First-principles data

trigonal Ge4SiC in P3m1, neutral antisite silicon on the germanium sublattice (Si(Ge)) (site 3 of 4), calculated in a cell of 24 atoms by r2SCAN+rVV10 → DOS within ~0.4 eV of E_F 0.091 states/eV per atom
tetragonal BaAl4 in I4/mmm, substitutional zinc impurity at the aluminum site (Zn(Al)) (5-fold site), site fraction 1/20 by DFT (r2SCAN) → DOS within ~0.4 eV of E_F 0.243 states/eV per atom
trigonal NbSnS3Se in P3m1 by r2SCAN+rVV10 → DOS within ~0.4 eV of E_F 0.303 states/eV per atom
L10 FeNi in P4/mmm by DFT (PBE) → DOS within ~0.4 eV of E_F 0.773 states/eV per atom, spin polarisation in the vicinity of the Fermi level -25.27 %, maximum spin magnetic moment on a single atom 2.563 Bohr magnetons; vs experimental value: Fe0.5Ni0.5 (alloy, Fm-3m): ordered moment 2.54 μB (single crystal, for Fe, 300 K, disordered, neutron scattering)
orthorhombic RuCoIrNiSi8 in Pmm2 by DFT (r2SCAN) → DOS within ~0.4 eV of E_F 0.325 states/eV per atom
trigonal TaWSSe3 in P3m1 by optB88-vdW (remark: doubtful) → DOS within ~0.4 eV of E_F 0.391 states/eV per atom
trigonal Ge6SiC in P3m1, substitutional boron impurity at the germanium site (B(Ge)) (site 3 of 6), site fraction 1/24 by GFN1-xTB (tight binding) → DOS within ~0.4 eV of E_F 0.151 states/eV per atom
orthorhombic GaAl2As3 in Immm by DFT (PBEsol) → DOS within ~0.4 eV of E_F 0.429 states/eV per atom, shear modulus (VRH average) 27.28 GPa, VRH Young's modulus 74.11 GPa, Poisson's ratio ν_H in the Hill approximation 0.358
Ti2AlC MAX phase in P63/mmc, Si substituting for Al, 1 in 8 by DFT (PBE) → DOS within ~0.4 eV of E_F 0.389 states/eV per atom
trigonal HfTi2N3 in P-3m1, substitutional selenium impurity at the nitrogen site (Se(N)) (next to 3 Hf and 3 Ti), 8.33% Se doping by DFT (PBE) → DOS within ~0.4 eV of E_F 0.410 states/eV per atom
monoclinic TiPtSi2 in Pm, neutral antisite silicon on the platinum sublattice (Si(Pt)) (next to 6 Si and 4 Ti), calculated in a cell of 32 atoms by DFT (PBEsol) → DOS within ~0.4 eV of E_F 0.604 states/eV per atom
tetragonal CaZrPt6 in P4/mmm, neutral platinum self-interstitial (Pt(i)), calculated in a cell of 32 atoms by DFT (PBE) (remark: doubtful) → DOS within ~0.4 eV of E_F 0.558 states/eV per atom
orthorhombic TiTaSi2 in Immm, at a (010) biaxial strain of +1%, indices referred to the ordered structure's axes by DFT (PBE) → DOS within ~0.4 eV of E_F 0.519 states/eV per atom
monoclinic ZrTa4C5 in C2/m by DFT (PBE) → DOS within ~0.4 eV of E_F 0.291 states/eV per atom
orthorhombic NbWS2Se2 in Pmm2, substitutional chlorine impurity at the selenium site (Cl(Se)) (next to 1 Nb and 2 W), 25% Cl doping by PBE+D3(BJ) (remark: doubtful) → DOS within ~0.4 eV of E_F 0.257 states/eV per atom
beta-Co by optB88-vdW → DOS within ~0.4 eV of E_F 1.196 states/eV per atom, spin polarisation in the vicinity of the Fermi level -59.16 %, maximum spin magnetic moment on a single atom 1.608 Bohr magnetons, direction-averaged Drude plasma frequency 7.441 eV, ρ × λ (directional average) 4.471 10⁻¹⁶ Ω m²; vs experimental value: Co (P63/mmc): plasma energy 3.97 eV (Drude fit by eye to infrared optical constants), product of resistivity and mean free path 12.2 10⁻¹⁶ Ω m² (film, by Fuchs' model, Fuchs-Sondheimer fit of resistivity against thickness); Co (cubic close-packed (fcc), nanocrystalline, Fm-3m): ordered moment 1.8 μB (film, 21.6 nm, for Co, 300 K, SQUID magnetometry)